First-principles data

C1 Si3 in R3m, (11$\bar{2}$0) surface plane, 6.8 Å thick film
functional: PBEsol
work function: 4.71 eV

B1 CdO, (001) surface plane, 16.3 Å thick film
functional: revPBE+D3(BJ)
remark: doubtful
work function: 4.56 eV

Hf1 Te2, two-dimensional crystal
functional: PBE
work function: 4.72 eV

2H graphite (C), two-dimensional crystal, N = 2 layers
functional: LDA
work function: 4.52 eV
expt.: C (graphene, P63/mmc): work function = 4.34 eV (monolayer, film)

Ta1 W2, (10$\bar{1}$0) thin film, around 8 Å thick, {211} surface in the parent cubic setting, substitutional Nb on the outermost W sites
functional: PBE
work function: 3.53 eV

Co1 Mn1 S2 in P$\bar{3}$m1, (10$\bar{1}$0) surface plane, 5.7 Å thick film
functional: PBE
work function: 4.96 eV

Ta in Im-3m, (110) surface, 13.9 Å film
functional: rSCAN
work function: 4.92 eV
expt.: work function = 4.82 eV (bcc, single crystal, (110) face)

L21 VCo$_2$Al, (110) surface plane, 6.0 Å thick film
functional: PBEsol
work function: 4.76 eV

fcc Ni, (001) surface plane, 6.9 Å thick film
functional: PBE
work function: 4.93 eV
expt.: work function = 5.22 eV ((001) face)

Si1 Ta2 V3 in P6$_3$/mmc, (10$\bar{1}$0) surface plane, 4.3 Å thick film
functional: PBE
work function: 4.32 eV

Mo1 Pt1 in Pmma, (001) surface plane, 14.7 Å thick film
functional: LDA
work function: 5.44 eV

C2 Pb3 Si1, F$_\text{C}$ center (4-fold site) in a sheet, substituted fraction x = 1/8
functional: PBEsol
remark: doubtful
work function: 4.57 eV

HfZr2N3 in Immm, (010) surface, 4.5 Å film
functional: LDA
work function: 2.94 eV

C1 Hf2 N1 in P4/mmm, (110) surface plane, 4.6 Å thick film
functional: PBE
work function: 2.64 eV

Cu1 Sn4 in Ccce, (110) surface plane, 8.3 Å thick film
functional: PBE
work function: 4.12 eV

L10 FeNi in P4/mmm, (110) surface, 7.0 Å film
functional: AM05
work function: 4.35 eV